Computed values

crystal	space group	case	measured	theory	remark	result
AlB₃N₄	Amm2, No. 38	-	-	PET-MAD-S 1.6+D3(BJ) (machine-learned potential)	-	atomic volume 7.0 Å^3/atom
Mg2Zn3S5	Cm	-	-	DFT-PBEsol	-	lattice constant a 6.690 angstrom; b-axis lattice constant 3.862 angstrom; unit-cell parameter c 16.02 angstrom
HfO₄Sn	Pnc2, No. 30	(010) surface, 9.8 Å thick	-	vdW-DF-C09	doubtful: it includes the strain energy of another functional's geometry	surface energy γ 2.30 J/m²
PtS₂	Pa-3, No. 205	(001) surface, 8.7 Å thick	-	MACE-MPA-0 (machine-learned potential)	doubtful: the cells may differ in a second way, such as a distortion that only some of them made, so their differences needn't come from the stated change	surface energy γ -0.13 J/m²
cotunnite (Cl₂Pb)	-	(100) surface, 15.1 Å thick	-	DFT-PBEsol	-	ionisation energy 5.72 eV
O₃SnZn	C2/m, No. 12	(100) surface, 6.3 Å thick	bulk O3SnZn (R-3): optical gap 3.7 eV (at an unstated temperature, by optical absorption)	HSE06@PBE	-	computed E_g^dir 2.210 eV
Mg3Cd3TeS5	P31m	-	-	HSE06@PBE	-	computed bandgap 2.49 eV
Cs2TeCl6	Fm-3m	-	optical gap 2.51 eV (powder, optical absorption edge)	PBE0	-	computed largest spacing between adjacent energy levels near the Fermi level 4.089 eV; computed energy separation between the highest filled and lowest empty states 4.089 eV
zinc-blende CdTe	F-43m, No. 216	(110) surface, 13.6 Å thick	-	PET-OMat-S (machine-learned potential)	-	surface energy γ 0.19 J/m²
AsIn	-	thin (110)-oriented layer, ≈9 Å thick, As → P substitution at the outermost As sites	-	HSEsol	-	computed E_g^dir 1.544 eV
Co2CdSi	P4/mmm	-	-	DFT-PBE	-	Debye temperature from elastic constants 428.2 K
Al₃GaN₄	Pm-3m, No. 221	neutral V_Ga, calculated in a cell of 32 atoms	-	HSEsol	doubtful	total spin moment per cell 0.500 μ_B; maximum atom-resolved spin moment 0.034 μ_B
C₂NbTa	P4/mmm, No. 123	(110) surface, 6.6 Å thick	-	PW91	doubtful	density of electronic states g(E) within roughly 0.2 eV on either side of the Fermi level 0.419 states/eV per atom
LaNiPt₄	Cmmm, No. 65	-	-	SevenNet-l3i5 (machine-learned potential)	-	atomic volume 18.2 Å^3/atom
rhombohedral LaGaO3	R-3c	(11-20) surface, 11.2 Å film	-	MACE-MPA-0 (machine-learned potential)	-	surface energy γ 0.96 J/m²
EuZn₃	Fm-3m, No. 225	(110) surface, 7.0 Å thick	-	PW91	-	magnetic moment per atom 1.79 Bohr magnetons per atom
Al₂O₃	-	thin (100)-oriented layer, film thickness ~12 Å	-	DFT-PBE	-	electron affinity (EA) 2.54 eV
Ga2CO	R3m	-	-	DFT-r2SCAN	-	E_f -0.58 eV/atom
B20 FeSi	-	(001) surface, 8.8 Å thick	-	DFT-PBEsol	doubtful	surface energy γ 2.75 J/m²
Al₆GaN₈Sc	F-43m, No. 216	-	-	MACE-MPA-0 (machine-learned potential)	-	atomic volume 11.3 Å^3/atom
hexagonal close-packed Li	-	neutral Liᵢ, calculated in a cell of 48 atoms	-	DFT (LDA)	-	density of electronic states g(E) within roughly 0.4 eV on either side of the Fermi level 0.452 states/eV per atom
galena (PbS)	Fm-3m, No. 225	(110) surface, 6.3 Å thick	bulk PbS (galena, Fm-3m): band gap 0.4 eV	DFT-r2SCAN	-	computed bandgap 0.00 eV
Ge₂Hf₃	P4/mbm, No. 127	-	-	DFT-r2SCAN	-	density of electronic states g(E) within roughly 0.4 eV on either side of the Fermi level 0.571 states/eV per atom
Ag3PS4	Pmn21	(100) surface, 3.8 Å film	bulk Ag3PS4 (Pmn21): band gap 2.43 eV (powder, diffuse reflectance)	PBE0@PBE	-	computed E_g^dir 3.603 eV